Simulation summary

LaCu4Ga (space group Cmmm) / DFT-r2SCAN / calculated bandgap energy 0.00 eV
NaInSe2 (space group R-3m) / DFT-r2SCAN / calculated bandgap energy 1.49 eV
AgCd2AlTe4 (space group I-42m) / DD-r2SCANH with spin-orbit coupling / calculated bandgap energy 1.90 eV
ordered Cd0.5Zn0.5Te0.25Se0.75 (space group C2) / r2SCAN+rVV10 / calculated bandgap energy 1.27 eV
monoclinic aluminum orthoniobate / DFT-HSE06 / calculated bandgap energy 4.67 eV
YMoF6 (space group R-3) / DFT-r2SCAN / calculated bandgap energy 2.95 eV
La2Al7 (space group P-3m1) / DFT-r2SCAN / calculated bandgap energy 0.00 eV
ordered Mg0.5Cd0.5O (space group R-3m) / DFT-HSE06 / calculated bandgap energy 2.93 eV
NaCaMgAlSi4O12 (space group C2) / DFT-HSE06 / calculated bandgap energy 7.14 eV
TiVB2 (space group Amm2) / DFT-r2SCAN / calculated bandgap energy 0.00 eV
SrMo2TeO9 (space group P21) / DFT-HSE06 / calculated bandgap energy 4.04 eV
B-Ta2O5 (space group C2/c) / DFT-HSE06 / calculated bandgap energy 4.73 eV; vs experiment: Ta2O5 (phase not stated): band gap 4.0 eV (approximate)
SrCaYRuO6 (space group Pc) / DFT-HSE06 / calculated bandgap energy 2.81 eV
monoclinic BaMo2TeO9 / GW (G₀W₀@HSE06) / calculated bandgap energy 5.12 eV
β-lithium beryllium silicate / DFT-HSE06 / calculated bandgap energy 8.04 eV
Heusler Co2VSi / DFT-r2SCAN / calculated bandgap energy 0.00 eV
Sr3MoN4 (space group Pbca) / GW (G₀W₀@r2SCAN) / calculated bandgap energy 3.61 eV
La2Ge2Si (space group Cmcm) / DFT-r2SCAN / calculated bandgap energy 0.00 eV
B20 osmium monosilicide / DFT-r2SCAN / calculated bandgap energy 0.62 eV; vs experiment: band gap 0.34 eV (cubic)
K5Sc3F14 (space group P4/mnc) / DFT-HSE06 / calculated bandgap energy 8.90 eV
stannite CuZn2InS4 / DFT-HSE06 / calculated bandgap energy 2.05 eV
Ba3In2O6 (space group I4/mmm) / DFT-HSE06 / calculated bandgap energy 2.10 eV; vs experiment: band gap 2.8 eV (tetragonal, powder)
Ho2GeCl2 (space group P-3m1) / DFT-HSE06 (remark: 4f levels left out) / calculated bandgap energy 0.36 eV
BaCuTeF (space group P4/nmm) / DFT-HSE06 / calculated bandgap energy 1.89 eV; vs experiment: band gap 2.3 eV (298 K, bulk sample)